Relaxed structures from a DFT study of interstitial Au in SiO2 (P3221)

They can include metastable forms and reference structures, such as a clean host or a free molecule. Learned potentials proposed many of the starting structures, and made any amorphous part.

A periodic cell (AuO108Si54, charge -3), relaxed in r2SCAN with forces of up to 0.18 eV/Å left:
163
Lattice="7.3794 -4.2605 -10.8317 0 8.521 -10.8317 7.3794 4.2605 10.8317" pbc="T T T"
O 8.321 5.042 -16.891
O 5.6 3.621 -16.842
Si 6.211 2.251 -16.259
Si 8.555 6.398 -16.059
O 10.092 6.603 -15.594
O 7.613 2.549 -15.542
O 7.66 6.221 -14.726
Si 8.677 2.045 -14.442
Si 11.133 6.211 -14.428
Si 6.126 6.38 -14.269
O 8.172 0.638 -13.824
O 10.65 4.86 -13.696
O 5.594 5.002 -13.643
O 11.189 7.402 -13.329
O 8.754 3.108 -13.23
Si 7.235 -0.008 -12.668
Si 4.69 4.21 -12.554
Si 9.692 4.236 -12.554
O 6.302 1.094 -11.961
O 3.473 5.126 -12.016
O 8.753 5.351 -11.896
O 3.38 7.713 -11.652
O 8.164 -0.695 -11.57
O 5.669 3.538 -11.463
O 8.159 7.884 -11.548
O 13.065 7.886 -11.498
O 10.65 3.566 -11.436
Si 3.825 6.325 -10.927
Si 6.223 2.207 -10.791
Si 8.628 6.536 -10.788
O 5.373 6.059 -10.686
O 10.147 6.789 -10.227
O 7.69 2.411 -10.149
O 7.562 -2.582 -9.848
O 10.168 1.697 -9.664
O 2.806 6.088 -9.672
O 12.606 6.054 -9.662
O 5.225 1.708 -9.617
O 7.686 6.124 -9.59
Si 6.211 -2.307 -9.063
Si 1.348 6.299 -9.053
Si 11.124 6.278 -9.053
Si 8.725 1.946 -8.994
Si 3.769 2.02 -8.993
Si 6.116 6.449 -9.031
Au 4.897 8.462 -9.039
O 5.674 4.92 -8.44
O 10.646 4.874 -8.419
O 8.073 9.149 -8.403
O 13.084 9.096 -8.383
O 8.237 0.575 -8.304
O 6.334 -1.189 -7.905
O 8.805 3.101 -7.863
O 1.246 7.387 -7.875
O 11.179 7.386 -7.872
O 3.821 3.148 -7.846
O 6.774 6.951 -7.366
Si 4.806 4.32 -7.265
Si 7.275 -0.092 -7.197
Si 9.72 4.272 -7.234
Si 12.12 8.519 -7.22
Si 7.327 8.424 -7.139
Si 1.985 8.646 -7.146
O 6.336 1.064 -6.569
O 8.857 5.433 -6.568
O 13.765 5.472 -6.645
O 11.232 9.714 -6.608
O 11.211 1.129 -6.544
O 3.879 5.418 -6.52
O 6.363 9.56 -6.476
O 3.158 7.975 -6.224
O 5.738 3.605 -6.138
O 10.658 3.641 -6.071
O 0.809 3.662 -6.06
O 8.125 -0.78 -6.018
O 3.259 -0.6 -6.024
O 8.509 8.126 -6.011
Si 6.248 2.246 -5.47
Si 8.723 6.615 -5.476
Si 3.728 6.662 -5.509
Si 3.776 -1.996 -5.401
Si 1.33 2.289 -5.393
Si 11.138 2.254 -5.41
O 7.704 2.505 -4.816
O 12.61 2.482 -4.796
O 5.127 7.082 -4.817
O 5.231 -1.775 -4.743
O 2.78 2.542 -4.742
O 10.147 6.677 -4.708
O 7.594 6.178 -4.396
O 5.245 1.754 -4.302
O 12.602 5.855 -4.334
O 2.725 6.152 -4.325
O 10.149 10.26 -4.255
O 10.136 1.775 -4.226
O 5.22 10.24 -4.21
Si 6.139 6.413 -3.761
Si 3.81 1.996 -3.614
Si 8.656 2.008 -3.611
Si 13.6 2.008 -3.62
Si 11.184 6.142 -3.618
Si 8.691 10.494 -3.605
O 5.483 5.016 -3.302
O 3.261 0.603 -3.028
O 13.083 0.639 -2.95
O 10.678 4.762 -2.953
O 8.157 9.118 -2.951
O 8.072 0.667 -2.949
O 8.724 3.133 -2.455
O 13.628 3.161 -2.498
O 11.335 7.24 -2.47
O 6.279 7.363 -2.452
O 8.757 11.635 -2.472
O 6.073 -0.927 -2.383
O 3.954 3.085 -2.433
Si 4.894 4.319 -1.967
Si 2.394 -0.065 -1.829
Si 12.126 -0.002 -1.817
Si 9.681 4.24 -1.795
Si 7.209 8.504 -1.799
Si 7.144 0.094 -1.732
O 11.185 1.127 -1.153
O 3.942 5.35 -1.163
O 8.807 5.45 -1.197
O 6.261 9.647 -1.166
O 1.492 1.066 -1.141
O 6.189 3.853 -1.137
O 6.316 1.269 -1.029
O 10.548 3.606 -0.592
O 8.113 7.889 -0.61
Si 6.291 2.6 -0.078
Si 1.337 2.224 -0.013
Si 11.079 2.222 0.035
Si 3.811 6.438 0.017
Si 8.705 6.524 0.006
Si 6.227 10.776 -0.009
O 7.759 2.645 0.638
O 10.165 6.763 0.645
O 7.699 10.987 0.594
O 12.518 2.49 0.686
O 2.696 2.622 0.66
O 5.257 6.69 0.683
O 5.11 2.817 0.918
O 10.1 1.693 1.199
O 7.731 5.995 1.183
Si 3.757 1.987 1.81
Si 8.633 2.001 1.826
Si 6.28 6.252 1.852
O 8.263 9.139 2.414
O 10.599 4.901 2.475
O 5.835 4.947 2.644
O 2.337 1.306 2.724
O 6.346 7.46 2.924
O 8.772 3.093 3.024
O 3.846 3.168 3.009
Si 9.688 4.259 3.642
Si 7.308 8.565 3.574
Si 4.787 4.236 3.654
O 8.764 5.408 4.297
O 5.694 3.602 4.849
Si 6.224 2.206 5.442
O 7.677 2.492 6.092
O 7.696 6.058 6.598

A periodic cell (AuO48Si24, charge -3), relaxed in r2SCAN with forces of up to 0.24 eV/Å left:
73
Lattice="-4.9196 -8.521 0 -9.8392 0 0 0 0 -10.8317" pbc="T T T"
Si -13.459 -6.301 -10.761
Si -6.611 -2.365 -10.694
O -2.641 -2.47 -10.18
O -7.062 -6.043 -10.148
O -12.044 -5.884 -10.093
O -5.208 -1.91 -9.991
O -9.968 -2.026 -9.793
O -4.603 -6.745 -9.542
O -7.427 -3.172 -9.521
O -9.388 -5.924 -9.358
Si -3.881 -2.293 -9.192
Si -6.108 -6.52 -8.992
Si -10.897 -6.269 -9.008
Si -8.684 -2.374 -8.885
O -4.156 -3.717 -8.482
O -11.172 -7.778 -8.432
O -6.618 -7.911 -8.328
O -8.2 -1.035 -8.118
O -3.557 -1.217 -8.022
O -6.025 -5.439 -7.762
O -11.18 -5.272 -7.721
O -9.214 -3.359 -7.742
Si -12.205 -8.457 -7.406
Si -5.04 -4.273 -7.257
Si -2.657 -0.11 -7.268
Si -10.166 -4.327 -6.919
O -13.16 -7.303 -6.811
O -5.868 -3.07 -6.579
O -8.542 -7.598 -6.498
O -6.457 -0.591 -6.17
O -4.024 -4.82 -6.141
O -11.145 -3.359 -6.093
O -1.711 -0.785 -6.15
O -9.157 -5.122 -5.948
Si -13.287 -6.231 -5.616
Si -5.994 -1.942 -5.429
Si -8.598 -6.484 -5.319
Si -1.178 -2.007 -5.252
O -11.879 -5.92 -4.921
O -9.502 -1.699 -4.814
O -7.115 -6.233 -4.744
O -4.579 -1.703 -4.679
O -4.555 -6.832 -4.638
O -7.057 -2.461 -4.35
O -9.606 -6.965 -4.163
O -2.117 -2.274 -3.981
Si -5.872 -6.59 -3.763
Si -11.091 -6.541 -3.618
Si -8.488 -2.192 -3.629
Si -3.593 -1.984 -3.416
O -11.975 -7.757 -3.157
O -6.097 -8.037 -3.093
O -9.039 -3.624 -3.109
O -5.622 -5.301 -2.83
O -10.935 -5.318 -2.562
O -4.088 -3.256 -2.586
O -8.376 -1.146 -2.466
O -3.419 -0.705 -2.473
Si -7.171 -8.25 -1.873
Si -9.921 -4.248 -1.891
Si -5.073 -4.238 -1.764
O -7.604 -6.758 -1.567
Si -7.351 -0.087 -1.601
O -10.827 -3.045 -1.27
O -6.248 -3.347 -1.111
O -13.371 -7.44 -1.033
O -9.003 -4.853 -0.751
Au -10.138 -7.997 -0.706
O -1.5 -0.528 -0.669
O -4.23 -4.946 -0.596
O -7.652 -1.204 -0.167
Si -8.558 -6.344 -0.067
Si -1.273 -2.01 -0.078

A periodic cell (AuO108Si54, charge -3), relaxed in r2SCAN with forces of up to 0.18 eV/Å left:
163
Lattice="7.3794 -4.2605 -10.8317 0 8.521 -10.8317 7.3794 4.2605 10.8317" pbc="T T T"
O 8.795 5.326 -17.447
O 5.724 3.631 -16.885
Si 6.223 2.251 -16.219
O 7.72 2.43 -15.653
O 7.697 5.919 -15.161
Si 6.287 6.343 -14.487
Si 8.702 1.987 -14.443
Si 11.164 6.237 -14.433
O 8.193 0.619 -13.766
O 10.647 4.852 -13.784
O 5.769 5.069 -13.643
O 8.711 3.15 -13.316
O 11.216 7.351 -13.264
Si 7.282 -0.014 -12.584
Si 9.672 4.26 -12.639
Si 4.755 4.395 -12.584
O 6.346 1.153 -11.968
O 8.78 5.435 -11.999
O 3.778 5.461 -11.922
O 8.136 7.971 -11.567
O 5.65 3.638 -11.459
O 10.571 3.584 -11.485
O 13.118 7.901 -11.517
O 8.196 -0.621 -11.412
Si 13.521 6.47 -10.874
Si 8.54 6.592 -10.885
O 2.289 7.538 -10.89
Si 6.209 2.274 -10.815
Si 3.435 6.447 -10.666
O 7.651 2.547 -10.134
O 9.902 6.88 -10.069
O 7.417 6.05 -9.866
O 12.329 5.957 -9.914
O 4.85 6.712 -9.891
O 7.712 -2.528 -9.675
O 5.202 1.728 -9.673
O 10.104 1.713 -9.699
O 2.634 5.501 -9.569
Si 11.003 6.261 -9.08
Si 6.26 -2.318 -9.042
Si 3.749 1.968 -9.01
Si 8.668 1.958 -9.018
Si 1.258 6.116 -8.997
Si 6.074 6.237 -8.994
O 10.476 4.862 -8.487
O 8.109 0.575 -8.418
O 13.107 9.074 -8.407
O 5.75 4.797 -8.324
O 8.171 9.096 -8.338
O 3.364 9.181 -8.343
O 6.289 -1.214 -7.856
O 1.5 7.312 -7.923
O 11.266 7.291 -7.864
O 3.861 3.042 -7.814
O 8.788 3.012 -7.792
O 6.316 7.302 -7.801
Si 2.397 8.481 -7.278
Si 7.224 -0.063 -7.224
Si 4.798 4.185 -7.171
Si 9.686 4.229 -7.236
Si 7.239 8.47 -7.189
Si 12.169 8.473 -7.241
O 6.302 1.071 -6.554
O 11.32 1.206 -6.554
O 8.738 5.338 -6.553
O 11.217 9.603 -6.61
O 3.869 5.337 -6.534
O 13.52 5.354 -6.504
O 6.307 9.58 -6.494
O 3.247 -0.69 -6.127
O 8.197 -0.69 -6.1
O 10.765 3.732 -6.149
O 3.299 7.86 -6.075
O 5.752 3.573 -6.023
O 8.197 7.841 -6.039
Si 8.724 -2.074 -5.461
Si 3.769 -2.049 -5.445
Si 1.297 2.226 -5.389
Si 6.209 2.17 -5.359
Si 11.27 2.367 -5.448
Si 3.802 6.488 -5.405
Si 8.696 6.46 -5.387
O 2.763 2.659 -4.895
O 5.243 -1.821 -4.839
O 10.172 -1.835 -4.79
O 12.72 2.61 -4.783
O 5.26 6.72 -4.758
O 10.167 6.668 -4.76
O 7.672 2.372 -4.718
O 5.119 1.676 -4.296
O 10.257 1.955 -4.303
O 10.159 10.218 -4.289
O 2.792 6.035 -4.227
O 7.704 5.963 -4.218
O 5.257 10.282 -4.21
O 12.657 6.109 -4.147
Si 3.636 1.962 -3.677
Si 8.797 1.999 -3.608
Si 13.646 2.018 -3.59
Si 6.237 6.192 -3.579
Si 8.734 10.531 -3.577
Si 11.182 6.347 -3.546
O 2.82 0.662 -3.291
O 8.655 0.47 -3.1
O 12.997 0.662 -3.003
O 5.7 4.824 -2.954
O 8.183 9.097 -3.016
O 10.762 5.023 -2.753
O 6.502 -0.899 -2.73
O 8.914 3.231 -2.576
O 3.774 3.106 -2.531
O 11.205 7.584 -2.522
O 13.714 3.113 -2.402
O 6.32 7.336 -2.44
O 8.822 11.58 -2.401
Si 7.451 0.209 -2.004
Si 12.134 0.004 -1.809
O 6.999 1.715 -1.76
Si 4.756 4.151 -1.799
Si 7.252 8.51 -1.841
Si 2.508 -0.082 -1.683
Si 9.734 4.296 -1.739
O 1.461 1.165 -1.184
O 3.809 5.357 -1.217
O 6.296 9.66 -1.242
O 11.189 1.112 -1.115
O 8.735 5.39 -1.093
Au 4.684 0.346 -0.87
O 5.632 3.561 -0.615
O 10.609 3.619 -0.562
O 8.158 7.909 -0.643
Si 6.157 2.025 -0.105
Si 1.388 2.217 0.003
Si 3.734 6.449 -0.042
Si 8.661 6.539 0.041
Si 11.121 2.222 0.059
O 7.683 2.376 0.571
O 5.186 6.709 0.611
O 12.604 2.449 0.656
O 2.785 2.546 0.737
O 10.132 6.754 0.667
O 7.439 10.829 0.858
O 10.145 1.726 1.239
O 7.657 6.097 1.226
O 5.386 2.182 1.514
Si 8.618 1.959 1.775
Si 6.16 6.24 1.813
Si 3.847 2.097 1.884
O 10.582 4.842 2.428
O 5.683 4.854 2.454
O 8.05 9.081 2.611
O 8.69 3.097 2.944
O 6.117 7.367 2.978
O 3.658 3.188 3.11
Si 4.759 4.238 3.629
Si 9.648 4.211 3.594
Si 7.069 8.457 3.692
O 8.75 5.363 4.276
O 5.716 3.593 4.766
O 7.968 7.808 4.848
Si 6.261 2.235 5.44
O 7.718 2.491 6.072
O 7.714 5.962 6.632

A periodic cell (AuO48Si24, charge -3), relaxed in r2SCAN with forces of up to 0.27 eV/Å left:
73
Lattice="-4.9196 -8.521 0 -9.8392 0 0 0 0 -10.8317" pbc="T T T"
Au -4.915 -8.472 -10.812
Si -3.697 -6.377 -10.82
Si -8.411 -6.301 -10.824
Si -1.187 -2.056 -10.825
O -11.946 -6.064 -10.282
O -6.953 -6.1 -10.173
O -4.81 -1.58 -10.098
O -9.829 -2.84 -9.774
O -7.173 -2.56 -9.753
O -9.46 -6.679 -9.656
O -2.378 -2.587 -9.712
O -4.345 -6.02 -9.169
Si -10.962 -6.426 -9.095
Si -5.886 -6.43 -8.977
Si -3.73 -2.156 -9.034
Si -8.562 -2.477 -8.934
O -11.456 -7.787 -8.352
O -6.305 -7.857 -8.294
O -4.435 -3.343 -8.19
O -8.494 -1.076 -8.077
O -3.477 -0.953 -7.964
O -10.804 -5.285 -7.941
O -6.253 -5.371 -7.767
O -8.593 -3.651 -7.809
Si -7.402 -8.43 -7.279
Si -7.522 -0.028 -7.34
Si -5.22 -4.3 -7.172
Si -9.909 -4.243 -7.106
O -8.296 -7.212 -6.712
O -10.916 -3.071 -6.601
O -13.352 -7.509 -6.51
O -6.244 -3.398 -6.304
O -6.562 -0.784 -6.278
O -4.134 -4.974 -6.153
O -1.701 -0.586 -6.026
O -9.283 -4.935 -5.783
Si -13.485 -6.326 -5.425
Si -8.568 -6.323 -5.403
Si -6.11 -2.071 -5.434
Si -1.141 -1.971 -5.423
O -4.553 -1.979 -5.05
O -9.5 -1.754 -4.824
O -12.066 -6.067 -4.704
O -7.218 -6.073 -4.574
O -9.636 -7.099 -4.508
O -4.73 -6.799 -4.33
O -2.12 -2.464 -4.24
O -7.024 -2.26 -4.125
Si -10.947 -6.66 -3.673
Si -3.638 -2.182 -3.732
Si -8.529 -2.102 -3.568
Si -6.089 -6.531 -3.506
O -11.372 -8.088 -3.08
O -3.784 -0.753 -3.016
O -8.949 -3.488 -2.896
O -4.088 -3.481 -2.898
O -6.519 -7.898 -2.773
O -10.55 -5.504 -2.638
O -5.926 -5.3 -2.489
O -8.581 -0.874 -2.542
Si -12.463 -8.323 -1.876
Si -2.777 -0.125 -1.903
Si -9.854 -4.3 -1.81
Si -5.002 -4.186 -1.747
O -12.924 -6.81 -1.636
O -5.98 -3.012 -1.197
O -8.462 -7.474 -1.098
O -10.892 -3.336 -1.125
O -2.455 -1.386 -1.042
O -8.808 -4.945 -0.753
O -6.747 -0.559 -0.668
O -4.195 -4.845 -0.554
Si -6.183 -1.923 -0.022

A periodic cell (AuO108Si54, charge -3), relaxed in r2SCAN with forces of up to 0.14 eV/Å left:
163
Lattice="7.3794 -4.2605 -10.8317 0 8.521 -10.8317 7.3794 4.2605 10.8317" pbc="T T T"
O 5.79 5.008 -19.082
O 8.523 5.161 -17.447
O 5.717 3.665 -16.826
Si 6.262 2.271 -16.241
O 7.696 2.502 -15.544
O 7.7 6.047 -15.093
Si 11.033 6.361 -14.61
Si 8.705 2.028 -14.373
Si 6.238 6.263 -14.448
O 5.728 4.863 -13.825
O 10.609 5.029 -13.797
O 8.222 0.662 -13.698
O 8.776 3.218 -13.281
O 6.299 7.341 -13.247
Si 4.766 4.273 -12.663
Si 7.261 -0.046 -12.59
Si 9.725 4.355 -12.634
O 3.855 5.448 -12.059
O 6.28 1.14 -12.029
O 8.787 5.468 -11.949
O 12.187 7.225 -11.748
O 5.665 3.635 -11.484
O 10.654 3.676 -11.505
O 3.148 7.911 -11.475
O 8.139 7.954 -11.455
O 8.092 -0.657 -11.395
Si 6.224 2.25 -10.864
Si 3.7 6.54 -10.864
Au 7.38 -4.234 -10.82
Si 8.563 -2.185 -10.826
Si 11.158 2.305 -10.828
Si 13.594 6.519 -10.83
Si 8.649 6.574 -10.782
O 7.675 2.561 -10.229
O 5.157 6.853 -10.218
O 9.998 6.847 -9.988
O 5.241 1.742 -9.679
O 10.125 1.818 -9.68
O 2.807 5.889 -9.694
O 12.52 5.949 -9.661
O 7.569 6.024 -9.714
O 7.825 -1.839 -9.157
Si 6.134 6.311 -9.062
Si 3.781 1.976 -9.039
Si 8.656 2.039 -9.049
Si 1.352 5.924 -8.954
Si 11.149 6.292 -8.992
Si 6.273 -2.112 -8.93
O 8.067 0.714 -8.397
O 5.583 4.934 -8.44
O 10.611 4.914 -8.318
O 3.221 9.189 -8.306
O 8.148 9.156 -8.344
O 1.371 7.279 -8.038
O 8.742 3.145 -7.867
O 1.291 4.698 -7.86
O 6.257 7.398 -7.87
O 5.931 -0.943 -7.803
O 3.884 3.048 -7.831
O 11.275 7.416 -7.822
Si 7.137 0.001 -7.288
Si 2.213 8.426 -7.308
Si 4.761 4.256 -7.233
Si 9.682 4.263 -7.195
Si 7.193 8.529 -7.202
Si 12.203 8.565 -7.191
O 11.217 1.183 -6.639
O 8.72 5.393 -6.565
O 13.79 5.446 -6.592
O 11.214 9.676 -6.554
O 6.384 1.202 -6.51
O 3.801 5.32 -6.513
O 6.252 9.655 -6.543
O 8.097 -0.757 -6.22
O 3.24 -0.59 -6.064
O 5.809 3.722 -6.13
O 3.157 7.813 -6.124
O 10.606 3.638 -6.015
O 8.128 7.89 -6.049
Si 8.6 -2.137 -5.572
Si 3.778 -1.967 -5.418
Si 11.134 2.231 -5.413
Si 6.276 2.355 -5.414
Si 3.736 6.498 -5.414
Si 8.671 6.514 -5.412
Si 1.222 2.124 -5.26
O 10.139 -2.013 -5.117
O 5.241 -1.743 -4.772
O 5.218 6.75 -4.814
O 10.136 6.734 -4.78
O 12.566 2.388 -4.709
O 7.702 2.634 -4.714
O 2.673 2.381 -4.62
O 10.088 1.698 -4.308
O 5.231 1.901 -4.297
O 7.679 5.996 -4.255
O 12.603 5.986 -4.289
O 10.145 10.297 -4.278
O 2.787 6.05 -4.188
O 5.191 10.41 -4.241
Si 8.68 1.997 -3.601
Si 11.159 6.241 -3.628
Si 6.217 6.264 -3.629
Si 8.688 10.596 -3.642
Si 3.803 1.938 -3.541
Si 13.564 1.876 -3.522
O 10.794 -0.788 -2.972
O 3.583 0.423 -3.025
O 8.067 0.635 -3.005
O 5.713 4.891 -2.959
O 10.647 4.866 -2.96
O 8.157 9.213 -3.019
O 12.989 0.572 -2.795
O 13.716 3.129 -2.521
O 6.315 7.396 -2.507
O 11.225 7.382 -2.487
O 3.931 3.099 -2.427
O 8.846 3.051 -2.395
Si 11.824 -0.12 -1.878
Si 2.4 0.125 -1.901
Si 7.189 0.011 -1.797
Si 9.763 4.216 -1.771
Si 4.796 4.265 -1.778
Si 7.247 8.551 -1.843
O 1.844 1.595 -1.661
O 6.257 1.158 -1.155
O 6.272 9.579 -1.18
O 11.067 1.125 -1.141
O 8.796 5.317 -1.122
O 3.876 5.428 -1.143
O 8.301 7.833 -0.845
O 10.717 3.64 -0.611
O 5.741 3.671 -0.603
Si 8.735 6.526 -0.052
Si 11.179 2.221 0.032
Si 6.201 2.26 0.032
O 2.748 2.423 0.568
O 12.64 2.431 0.646
O 10.185 6.772 0.621
O 7.679 2.47 0.654
O 5.218 6.817 0.68
O 7.529 9.913 0.918
O 7.705 6.094 1.112
O 5.211 1.751 1.195
O 10.155 1.804 1.225
Si 3.697 2.01 1.76
Si 8.683 2.008 1.831
Si 6.274 6.347 1.802
O 10.573 4.871 2.412
O 5.766 4.955 2.448
O 3.832 3.197 2.867
O 8.715 3.136 2.992
O 6.421 7.447 2.968
Si 4.774 4.298 3.542
Si 9.673 4.278 3.615
Si 7.363 8.48 3.778
O 8.755 5.434 4.264
O 5.691 3.662 4.712
O 7.937 7.778 5.117
Si 6.206 2.305 5.409
O 7.686 2.532 5.995
O 7.586 5.71 6.622
O 8.813 3.26 8.253

A periodic cell (AuO108Si54, charge -2, atomic moments summing to 0.6 μB), relaxed in r2SCAN with forces of up to 0.15 eV/Å left:
163
Lattice="7.3794 -4.2605 -10.8317 0 8.521 -10.8317 7.3794 4.2605 10.8317" pbc="T T T"
O 5.769 5.156 -19.033
O 8.748 5.301 -17.396
O 5.678 3.67 -16.864
Si 6.21 2.28 -16.242
O 7.648 2.516 -15.559
O 7.635 5.978 -15.11
Si 11.087 6.239 -14.471
Si 8.669 1.971 -14.434
Si 6.192 6.231 -14.448
O 8.153 0.578 -13.821
O 5.666 4.839 -13.825
O 10.574 4.859 -13.812
O 6.297 7.325 -13.262
O 11.143 7.382 -13.328
O 8.744 3.071 -13.245
Si 7.251 -0.053 -12.621
Si 9.667 4.237 -12.63
Si 4.741 4.259 -12.63
O 6.299 1.135 -12.042
O 3.835 5.424 -12.01
O 8.732 5.388 -11.991
O 13.165 7.631 -11.66
O 3.306 7.946 -11.554
O 8.157 -0.645 -11.462
O 5.695 3.636 -11.485
O 10.596 3.637 -11.452
O 8.207 7.911 -11.523
Si 6.219 2.237 -10.871
Si 3.742 6.565 -10.851
Si 11.142 2.261 -10.811
Si 8.697 6.529 -10.845
Si 8.608 -2.092 -10.729
O 7.669 2.495 -10.216
O 10.161 6.744 -10.207
O 5.236 6.796 -10.242
Au 0.558 8.521 -9.917
O 5.2 1.74 -9.716
O 10.121 1.746 -9.665
O 12.644 5.997 -9.707
O 2.78 6.066 -9.68
O 7.684 6.071 -9.673
O 7.75 -1.64 -9.248
Si 6.207 6.306 -9.058
Si 11.219 6.313 -9.058
Si 1.233 6.351 -9.122
Si 3.759 2.003 -9.045
Si 8.667 2.051 -9.028
Si 6.233 -1.958 -8.872
O 5.681 4.927 -8.408
O 10.736 4.96 -8.329
O 3.307 9.094 -8.299
O 8.207 9.132 -8.337
O 8.106 0.793 -8.231
O 8.777 3.266 -7.968
O 11.315 7.511 -7.983
O 3.885 3.098 -7.866
O 6.283 7.418 -7.884
O 5.953 -0.837 -7.721
O 1.628 7.07 -7.582
Si 4.747 4.308 -7.242
Si 9.73 4.33 -7.245
Si 2.362 8.422 -7.164
Si 7.211 8.543 -7.204
Si 12.18 8.625 -7.199
Si 7.136 0.1 -7.149
O 11.18 1.164 -6.608
O 3.753 5.403 -6.622
O 13.656 5.428 -6.572
O 8.804 5.497 -6.642
O 6.298 9.722 -6.597
O 11.137 9.657 -6.521
O 6.305 1.271 -6.428
O 8.075 -0.69 -6.096
O 5.712 3.774 -6.052
O 3.191 -0.6 -6.042
O 0.771 3.683 -6.031
O 10.578 3.651 -6.047
O 8.072 7.907 -5.988
O 3.368 7.981 -5.942
Si 8.634 -2.061 -5.459
Si 3.705 -1.979 -5.381
Si 1.288 2.289 -5.42
Si 11.117 2.262 -5.426
Si 3.748 6.502 -5.435
Si 8.673 6.526 -5.412
Si 6.237 2.432 -5.338
O 5.262 6.56 -4.87
O 10.08 -1.775 -4.795
O 2.751 2.498 -4.772
O 12.564 2.495 -4.766
O 5.17 -1.754 -4.746
O 7.712 2.669 -4.725
O 10.113 6.803 -4.748
O 10.111 1.73 -4.275
O 7.716 5.864 -4.293
O 2.753 6.022 -4.251
O 12.564 6.029 -4.261
O 5.171 10.274 -4.279
O 5.259 1.954 -4.16
O 10.08 10.299 -4.221
Si 6.238 6.094 -3.686
Si 3.748 2.018 -3.59
Si 8.67 2.001 -3.61
Si 13.587 1.984 -3.615
Si 11.118 6.263 -3.599
Si 8.632 10.582 -3.56
O 3.366 0.542 -3.077
O 8.073 0.617 -3.039
O 13.052 0.594 -2.996
O 5.717 4.751 -2.969
O 10.574 4.873 -2.985
O 8.072 9.213 -2.924
O 6.292 7.261 -2.6
O 13.652 3.097 -2.454
O 8.745 11.743 -2.457
O 8.8 3.027 -2.378
O 3.756 3.121 -2.406
O 11.184 7.353 -2.411
Si 2.361 0.099 -1.856
Si 7.128 8.423 -1.872
Si 12.185 -0.103 -1.823
Si 7.21 -0.019 -1.824
Si 4.747 4.217 -1.782
Si 9.731 4.194 -1.782
O 1.623 1.447 -1.434
O 5.951 9.363 -1.294
O 3.883 5.426 -1.159
O 6.283 1.106 -1.142
O 8.781 5.258 -1.055
O 11.322 1.007 -1.032
O 8.095 7.723 -0.792
O 10.741 3.561 -0.705
O 5.676 3.595 -0.614
Si 6.241 10.486 -0.147
Si 6.205 2.216 0.034
Si 11.219 2.213 0.033
Si 8.666 6.47 0.006
O 7.757 10.16 0.227
O 7.68 2.453 0.65
O 10.118 6.783 0.644
O 2.775 2.456 0.661
O 12.64 2.54 0.686
O 5.204 6.784 0.691
O 5.233 1.724 1.216
O 10.158 1.785 1.18
O 7.669 6.022 1.195
Si 3.74 1.955 1.829
Si 8.695 1.996 1.82
Si 6.219 6.284 1.849
O 10.595 4.886 2.429
O 8.163 9.163 2.441
O 5.691 4.888 2.463
O 3.835 3.095 2.989
O 8.73 3.135 2.967
O 6.299 7.388 3.019
Si 4.739 4.262 3.608
Si 9.666 4.285 3.607
Si 7.253 8.575 3.599
O 8.742 5.45 4.224
O 5.666 3.683 4.802
Si 6.192 2.291 5.424
O 7.635 2.543 6.088
O 7.647 6.006 6.538

A periodic cell (AuO48Si24, charge -2, atomic moments summing to 0.6 μB), relaxed in r2SCAN with forces of up to 0.20 eV/Å left:
73
Lattice="-4.9196 -8.521 0 -9.8392 0 0 0 0 -10.8317" pbc="T T T"
Si -1.348 -2.157 -10.698
O -4.624 -1.401 -10.368
O -11.946 -6.168 -10.344
O -7.18 -6.1 -10.214
O -7.236 -2.026 -9.98
O -9.817 -1.958 -9.899
O -9.697 -6.92 -9.808
O -4.687 -6.776 -9.769
O -2.488 -2.719 -9.718
Si -6.124 -6.53 -9.062
Si -3.924 -2.205 -9.132
Si -8.491 -2.159 -9.008
Si -11.04 -6.393 -8.912
O -4.998 -3.323 -8.77
O -6.607 -7.961 -8.46
O -8.514 -3.609 -8.317
O -11.509 -7.835 -8.245
O -6.073 -5.447 -7.89
O -3.61 -1.169 -7.921
O -9.999 -5.672 -7.775
Au -2.813 -4.824 -7.76
O -8.481 -1.055 -7.839
Si -5.064 -4.258 -7.27
Si -2.58 -0.101 -7.296
Si -9.375 -4.35 -7.171
Si -12.471 -8.458 -7.126
O -10.459 -3.28 -6.592
O -6.058 -3.087 -6.583
O -8.321 -7.5 -6.493
O -13.5 -7.446 -6.411
O -1.587 -0.838 -6.256
O -6.632 -0.61 -5.973
O -8.478 -4.859 -5.918
O -4.856 -5.04 -5.704
Si -10.858 -2.144 -5.526
Si -3.787 -6.192 -5.378
Si -6.075 -2.021 -5.412
Si -8.391 -6.371 -5.349
O -12.134 -5.752 -4.86
O -4.597 -1.779 -4.784
O -9.512 -1.751 -4.733
O -7.087 -6.475 -4.451
O -2.121 -2.655 -4.45
O -9.685 -6.667 -4.438
O -7.038 -2.491 -4.179
O -4.468 -6.865 -4.028
Si -11.118 -6.376 -3.781
Si -3.516 -2.296 -3.712
Si -8.509 -2.256 -3.576
Si -5.91 -6.624 -3.384
O -11.717 -7.767 -3.24
O -9.063 -3.617 -2.913
O -4.03 -3.606 -2.932
O -3.314 -1.12 -2.626
O -6.23 -7.958 -2.545
O -10.964 -5.36 -2.531
O -5.962 -5.32 -2.422
O -8.486 -1.123 -2.43
Si -12.505 -8.382 -1.981
Si -10.029 -4.278 -1.797
Si -5.016 -4.182 -1.786
Si -2.534 -0.051 -1.712
O -8.471 -7.409 -1.263
O -13.464 -7.323 -1.253
O -5.939 -2.996 -1.197
O -10.968 -3.15 -1.126
O -6.435 -0.401 -0.999
O -9.122 -4.949 -0.657
O -4.11 -4.823 -0.621
O -1.856 -0.739 -0.427
Si -6.055 -1.729 -0.188
Si -8.644 -6.367 -0.02
Si -3.614 -6.249 -0.026
